Computed values

formula & symmetry & system & theory & result & lab value \\
\hline
Ba₃SSe₂ & Immm & - & GGA-PBEsol & average volume per atom 34.0 Å^3/atom & - \\
GaAs & - & - & GFN1-xTB (tight binding) & average volume per atom 24.1 Å^3/atom & volume = 22.59 Å³/atom (diffraction) \\
ScZrCoZn & P4mm & +3% shear strain between [001] and [100] & GGA-PBEsol & density of states N(E) averaged over approximately EF ± 0.2 eV 0.837 states/eV per atom; mean Fermi speed 2.533 10⁵ m/s; electron spin polarization in an energy window around EF -5.67 %; maximum spin magnetic moment on a single atom 0.644 Bohr magnetons; E(ε) − E(0) 2.297 meV per atom; shear stress 1.433 GPa & - \\
Ta3Pt & Pm-3n & - & GGA-PBEsol & B0 242 GPa & - \\